Compound & Space group & System & Method & Remark & Result & measured \\
\hline
PbS4Sn2Zn & Cm & biaxially strained by +3% in the (100) plane, cell otherwise fixed & r2SCAN & without LO-TO splitting & highest Γ-point phonon frequency 316 cm-1 & - \\
Cu4PdTa & F-43m & - & r2SCAN & - & calculated Eg 0.00 eV & - \\
B2NP & P-4m2 & - & PBEsol & doubtful & me* 0.31 m_0 & - \\
AlFK2O2 & P-3m1 & - & PBEsol & - & volume 12.6 Å3/atom & - \\
In2S3 & R-3c & -2% biaxial strain in the (11-20) plane & r2SCAN & - & volume 21.8 Å3/atom & unstrained In2S3 (R-3c): volume 21.83 Å³/atom (diffraction) \\
BaO4Pb3 & I4mm & - & MN15 & - & calculated Eg 4.22 eV & - \\
Mg2N2Zn & I4/mmm & -2.4% (100) biaxial strain & r2SCAN0 & - & calculated Eg 2.00 eV & - \\
ZrNiAl-type LaPdSn & - & uniaxial [11-20] strain of +4.5%, laterally clamped & WC & - & density of states within about 0.2 eV of the Fermi energy 0.317 states/eV per atom & - \\